Computed values

crystal, space group, theory, result, experiment
MnTlRbBr4, #11, r²SCAN+U+rVV10, largest spin moment within a sphere 4.38 μB, -
Ni2GeSe3, #44, r2SCAN, largest spin moment within a sphere 0.39 μB, -
TaV2AuN, P4/mmm, r2SCAN, largest spin moment within a sphere 1.41 μB; best other order less best altermagnet -56 meV per magnetic atom, -
MoScF6, #225, r²SCAN+U, largest spin moment within a sphere 1.75 μB, -
TaMn2Fe5, I4/mmm, r2SCAN, largest spin moment within a sphere 3.44 μB, -
PdAs2F12, #2, r²SCAN+rVV10, largest spin moment within a sphere 1.47 μB, -
NiZnO2, #166, r²SCAN+U, largest spin moment within a sphere 1.69 μB, -
CsRb5ZnFeO5, Cm, r²SCAN+U, largest spin moment within a sphere 3.23 μB, -
WSr2Na3O6, #12, r²SCAN+U, largest spin moment within a sphere 0.44 μB, -
KFe3H4P3O12F2, #15, r²SCAN+U, largest spin moment within a sphere 3.45 μB; mean spin splitting in the top 1 eV of filled states 0.002 eV; mean spin splitting in the bottom 1 eV of empty states 0.008 eV; best other order less best altermagnet 0.3 meV per magnetic atom, -
MoCuO4, #2, r²SCAN+U, largest spin moment within a sphere 0.72 μB, -
MnGe2F6, #14, r²SCAN+U, largest spin moment within a sphere 4.28 μB; mean spin splitting in the top 1 eV of filled states 0.048 eV; mean spin splitting in the bottom 1 eV of empty states 0.032 eV; best other order less best altermagnet 0.3 meV per magnetic atom, -
WMnZnO6, #102, r²SCAN+U, largest spin moment within a sphere 2.59 μB; best other order less best altermagnet -13 meV per magnetic atom, -
UMn2Li3S6, #12, r2SCAN, largest spin moment within a sphere 4.32 μB, -
olivine FePO4, -, r²SCAN+U, largest spin moment within a sphere 3.97 μB; mean spin splitting in the top 1 eV of filled states 0.021 eV; mean spin splitting in the bottom 1 eV of empty states 0.003 eV; best other order less best altermagnet 6.7 meV per magnetic atom, "ordered moment = 4.15 μB (for Fe, at 2 K, by neutron diffraction, on a powder)"
FeSbO2Br, P21, r²SCAN+U+rVV10, largest spin moment within a sphere 3.43 μB; best other order less best altermagnet -11 meV per magnetic atom, -